Computed values

Crystal & Space group & Theory & Volume [Å^3/atom] & measured \\
\hline
CaRhGe₂ & Immm & DFT (r2SCAN) & 19 & - \\
ZnZr2Se4 & Fd-3m & DFT (r2SCAN) & 24 & - \\
Ca₄ScMg₅ & P4/mmm & DFT (r2SCAN) & 30 & - \\
La4NiAl3O12 & I4/mmm & r2SCAN+U & 11 & - \\
ZnGa₃As₄ & I4̄2m & DFT (r2SCAN) & 23 & - \\
MnV₃S₈ & P6₃mc & DFT (r2SCAN) & 18 & - \\
Sr2Mg3Ag2 & C2/m & DFT (r2SCAN) & 27 & - \\
Sr₃NiRh₂O₉ & P3̄m1 & r2SCAN+U & 12 & - \\
Na₃Pt₄Ge₄ & I4̄3m & DFT (r2SCAN) & 20 & - \\
UIrGa₅ & P4/mmm & DFT (r2SCAN) & 18 & volume 17.96 Å³/atom (diffraction) \\
GaAlS3 & P21/m & r2SCAN+rVV10 & 21 & - \\
CeAuAl₃ & I4mm & DFT (r2SCAN) & 20 & - \\
TaVCSe2 & P3m1 & r2SCAN+rVV10 & 16 & - \\
CuMn₅O₁₂ & C2/m & r2SCAN+U+rVV10 & 10 & - \\
Rh₄Pd₅Ge₄ & I4/m & DFT (r2SCAN) & 15 & - \\
CsLi₂SbS₄ & I4̄2m & r2SCAN+rVV10 & 26 & - \\